In experiments on undoped CuInSe2 (chalcopyrite, I-42d), the band gap is 1.0 eV (direct). According to HSE06, antimony incorporated on the indium sublattice in α-CuInSe2 (25% Sb) has a calculated width of the largest electronic gap close to E_F of 0.469 eV and a calculated HOMO-LUMO energy gap ΔE_HL of 0.469 eV.
At the TPSS level, chlorine incorporated on the selenium sublattice in Cd4SSeTe2 (I-42m) (1 in 4) shows a calculated width of the largest electronic gap close to E_F of 0.660 eV and a calculated HOMO-LUMO energy gap ΔE_HL of 0.000 eV.
At the HSE06 level, ZnGa4As4S (R3m) shows a calculated width of the largest electronic gap close to E_F of 1.475 eV and a calculated HOMO-LUMO energy gap ΔE_HL of 1.475 eV.
At the evGW@r²SCAN level, Mg3Zn5Se4Te4 (Pm) shows a calculated width of the largest electronic gap close to E_F of 2.558 eV and a calculated HOMO-LUMO energy gap ΔE_HL of 2.558 eV.
At the HSE06 level, Rb2K4SbBi (P-6m2) shows a calculated width of the largest electronic gap close to E_F of 0.483 eV and a calculated HOMO-LUMO energy gap ΔE_HL of 0.483 eV.
According to MVS, Bi substituting for Te in Zn4Se3Te (Pmm2) (1 in 4) has a calculated width of the largest electronic gap close to E_F of 1.070 eV and a calculated HOMO-LUMO energy gap ΔE_HL of 0.462 eV.
At the PBEsol+D3 level, Al7P3As4 (R3m) shows a calculated width of the largest electronic gap close to E_F of 1.252 eV and a calculated HOMO-LUMO energy gap ΔE_HL of 1.252 eV.
At the HSE06 level, a neutral vacancy on the scandium sublattice in ScNiAlO4 (Imma) (28-atom cell) (remark: not the ground state) shows a calculated width of the largest electronic gap close to E_F of 1.670 eV, a calculated HOMO-LUMO energy gap ΔE_HL of 0.000 eV, a M_tot per cell of 5 μB and a maximum atom-resolved spin moment of 1.332 μB.
In experiments on BP (F-43m), the band gap is 2.0 eV (adamantine, 300 K). At the HSE06 level, zinc-blende BP (F-43m) shows a calculated width of the largest electronic gap close to E_F of 2.013 eV and a calculated HOMO-LUMO energy gap ΔE_HL of 2.013 eV.
According to DD-RSH-CAM, Mo substituting for Al in MgAl2O4 spinel (Fd-3m) (1 in 16) has a calculated width of the largest electronic gap close to E_F of 6.413 eV, a calculated HOMO-LUMO energy gap ΔE_HL of 6.413 eV and a M_tot per cell of 3 μB.
At the HSE06 level, a neutral Pd vacancy in Hf3Pd4Bi2Sb2 (Fmm2) (33-atom cell) shows a calculated width of the largest electronic gap close to E_F of 0.244 eV and a calculated HOMO-LUMO energy gap ΔE_HL of 0.244 eV.
According to DD-r²SCANH, CsCuZrSe3 (Cmcm) has a calculated width of the largest electronic gap close to E_F of 1.204 eV and a calculated HOMO-LUMO energy gap ΔE_HL of 1.204 eV.
At the HSE06 level, silver incorporated on the magnesium sublattice in antifluorite Mg2C (1 in 16) shows a calculated width of the largest electronic gap close to E_F of 1.570 eV and a calculated HOMO-LUMO energy gap ΔE_HL of 0.000 eV.
According to r²SCAN+D3(BJ)-ATM, antimony incorporated on the magnesium sublattice in MgSc2MoO6 (R3) (1 in 4) has a calculated width of the largest electronic gap close to E_F of 0.901 eV and a calculated HOMO-LUMO energy gap ΔE_HL of 0.000 eV.
Experimentally, NaCrSe2 (R-3m) has an ordered moment of 2.3 μB (for Cr, neutron diffraction). At the HSE06 level, NaCrSe2 (P-3m1) shows a calculated width of the largest electronic gap close to E_F of 1.467 eV, a calculated HOMO-LUMO energy gap ΔE_HL of 1.467 eV and a maximum atom-resolved spin moment of 3.172 μB.
At the rVV10 level, a neutral vacancy on the iodine sublattice (site 4 of 6) in InAlI4 (P21/m) (24-atom cell) shows a calculated width of the largest electronic gap close to E_F of 0.764 eV and a calculated HOMO-LUMO energy gap ΔE_HL of 0.764 eV.
As measured, undoped Sr2SnO4 (Cmce) has an optical gap of 4.6 eV (roughly, at an unstated temperature, by optical absorption). At the PBEsol level, bismuth incorporated on the strontium sublattice in Sr2SnO4 (Cmce) (1 in 8) shows a calculated width of the largest electronic gap close to E_F of 2.571 eV and a calculated HOMO-LUMO energy gap ΔE_HL of 0.000 eV.
According to HSE06, tin incorporated on the antimony sublattice (site 3 of 4) in InAl5As2Sb4 (P3m1) (1 in 12) (remark: doubtful) has a calculated width of the largest electronic gap close to E_F of 0.537 eV.
According to DD-r²SCANH, neutral antisite aluminum on the indium sublattice in InGa2AlAs4 (Pmm2) (32-atom cell) has a calculated width of the largest electronic gap close to E_F of 1.465 eV and a calculated HOMO-LUMO energy gap ΔE_HL of 1.465 eV.
According to PBEsol0, a neutral H vacancy in Mg2FeH6 (Fm-3m) (36-atom cell) has a calculated width of the largest electronic gap close to E_F of 2.652 eV, a calculated HOMO-LUMO energy gap ΔE_HL of 2.652 eV, a M_tot per cell of 1 μB and a maximum atom-resolved spin moment of 0.624 μB.
At the HSE06+D3(BJ) level, a neutral F interstitial in Cd2Sn3ZnO6 (Cm) (24-atom cell) shows a calculated width of the largest electronic gap close to E_F of 0.829 eV and a calculated HOMO-LUMO energy gap ΔE_HL of 0.000 eV.
According to HSE06, NaSrBO3 (P21/c) has a calculated width of the largest electronic gap close to E_F of 5.621 eV and a calculated HOMO-LUMO energy gap ΔE_HL of 5.621 eV.
As measured, CuAlSe2 (I-42d) has a band gap of 2.65 eV (chalcopyrite, 110 K). At the DD-r²SCANH level, chalcopyrite CuAlSe2 shows a calculated width of the largest electronic gap close to E_F of 2.360 eV and a calculated HOMO-LUMO energy gap ΔE_HL of 2.360 eV.
According to PBEsol, Ga2AlP3 (P3m1) has a calculated width of the largest electronic gap close to E_F of 1.361 eV and a calculated HOMO-LUMO energy gap ΔE_HL of 1.361 eV.